Computed values

[RPBE+D3] GaAl5N6 (space group P31m, #157), +2% (11-20) biaxial strain: computed min. direct gap = 3.392 eV
[PBEsol] Zr4Hf3N7 (space group C2/m, #12), +1% (001) biaxial strain: density of states N(E) averaged over approximately E_F ± 0.4 eV = 0.300 states/eV per atom, energy relative to the unstrained structure = 3.534 meV per atom, mean in-plane normal stress in the tension-positive convention = 4.968 GPa
[PET-OMat-S (machine-learned potential)] Zr6BSn2 (space group P-62m): second-order elastic constant C44 = 71.98 GPa
[PBEsol] PtGe3SSe3 (space group R3m, #160) (remark: doubtful: it includes the strain energy of another functional's geometry): enthalpy of formation = -0.2 eV/atom
[LDA] ordered Ga1.5Al0.5O3 (space group R3, #146): computed E_gap = 3.3 eV [experiment: Ga1.5Al0.5O3 (alloy, monoclinic beta, C2/m): band gap = 5.15 eV (film, XPS energy loss onset)]
[PBE+D3(BJ)] NbReS3Se (space group P3m1, #156): density of states N(E) averaged over approximately E_F ± 0.2 eV = 0.757 states/eV per atom
[PBE+D3(BJ)] V2SbAsS6 (space group Cm, #8): atomic volume = 21 Å³/atom
[PBEsol] In2TlScBr6 (space group Fm-3m), at 8 GPa: atomic volume = 29 Å³/atom
[PBEsol] ZrSi4C3Ge2 (space group R3m, #160), at p = 6 GPa (remark: doubtful: the cells may differ in a second way, such as a distortion that only some of them made, so their differences needn't come from the stated change): density of states N(E) averaged over approximately E_F ± 0.2 eV = 0.388 states/eV per atom
[LDA] Ga2NAs (space group Cm), on the lattice of Ga2NP: density of states N(E) averaged over approximately E_F ± 0.4 eV = 0.053 states/eV per atom
[PBEsol] Pt2Pd2GeV (space group Pmmm): density of states N(E) averaged over approximately E_F ± 0.2 eV = 0.763 states/eV per atom
[LDA (VWN)] rock-salt ZrN (space group Fm-3m, #225): total density of states (TDOS) at E_F = 0.345 states/eV per atom, average Fermi velocity = 10.04 10⁵ m/s
[PBEsol] SiGe5N8 (space group Pm), -1.2% biaxial strain in the (001) plane: atomic volume = 12 Å³/atom
[PET-MAD-S 1.6 (machine-learned potential)] ordered In0.5Ga0.5N (space group Pmc21, #26) (remark: without LO-TO splitting): highest phonon wavenumber at q = 0 (without LO–TO splitting) = 659 1/cm
[PBEsol] W2MoSi6 (space group C2/m, #12): atomic volume = 13 Å³/atom
[PET-MAD-S 1.6 (machine-learned potential)] LiInTaP3 (space group Ama2, #40) (remark: doubtful: it relaxed to a cell whose proportions differ from the given one's by over 8%): atomic volume = 22 Å³/atom
[r2SCAN] ordered Hf0.75Ti0.25O2 (space group P-4m2, #115) (remark: doubtful): hole effective mass m_h* harmonically averaged over directions = 1.229 mₑ
[LDA] PbZnSe2 (space group P3m1): computed E_gap = 0.4 eV
[PET-OMat-S+D3(BJ) (machine-learned potential)] tetragonal MgF2: frequency of the lowest Γ-point optical mode (negative values denote imaginary frequencies) = -39.46 1/cm
[PBEsol] V2InC (space group P63/mmc, #194): density of states N(E) averaged over approximately E_F ± 0.2 eV = 0.620 states/eV per atom
[PBEsol] CdPbAs2 (space group P-4m2, #115), at p = 8 GPa: atomic volume = 26 Å³/atom
[rVV10] Pb2SiN2Cl2 (space group C2/m, #12), at p = 4 GPa: computed min. direct gap = 2.473 eV
[optB86b-vdW] HfZrCN (space group P2/m, #10), -1% uniaxial strain parallel to [001]: atomic volume = 12 Å³/atom
[PBE] Ag2PdO2 (space group Immm, #71), at p = 2 GPa: atomic volume = 14 Å³/atom [experiment: Ag2PdO2 (Immm) at ambient pressure: volume = 13.56 Å³/atom (diffraction)]
[WC] La2FeCoSi2 (space group P-4m2, #115): computed E_gap = 0.0 eV
[r2SCAN] Ir6GeSi2 (space group P-6, #174): enthalpy of formation = -0.2 eV/atom
[LDA] cubic perovskite PbHfO3: bulk elastic modulus = 189 GPa [experiment: PbHfO3 (orthorhombic perovskite, Pbam): bulk modulus = 142 GPa]
[PBE] ordered In0.5Sc0.5N (space group P3m1, #156) (remark: doubtful): hole effective mass m_h* harmonically averaged over directions = 0.598 mₑ
[PET-OMAD-S (machine-learned potential)] β-Si3N4 (space group P63/m), at 1.5 GPa: atomic volume = 10 Å³/atom [experiment: Si3N4 (P63/m) at ambient pressure: volume = 10.39 Å³/atom (200 K, diffraction)]
[PBE0] zinc-blende InAs (space group F-43m), +1.5% uniaxial strain along [111]: computed min. direct gap = 0.393 eV [experiment: unstrained InAs (F-43m): band gap = 0.35 eV (bulk)]
[PBE] TiMg (space group Pm-3m, #221): second-order elastic constant C44 = 75.33 GPa, Poisson's ratio (Voigt–Reuss–Hill average) = 0.300
[rigid-ion Morse (force field)] antifluorite Li2O, +1.6% (111) biaxial strain: atomic volume = 8 Å³/atom [experiment: unstrained Li2O (Fm-3m): volume = 8.23 Å³/atom (diffraction)]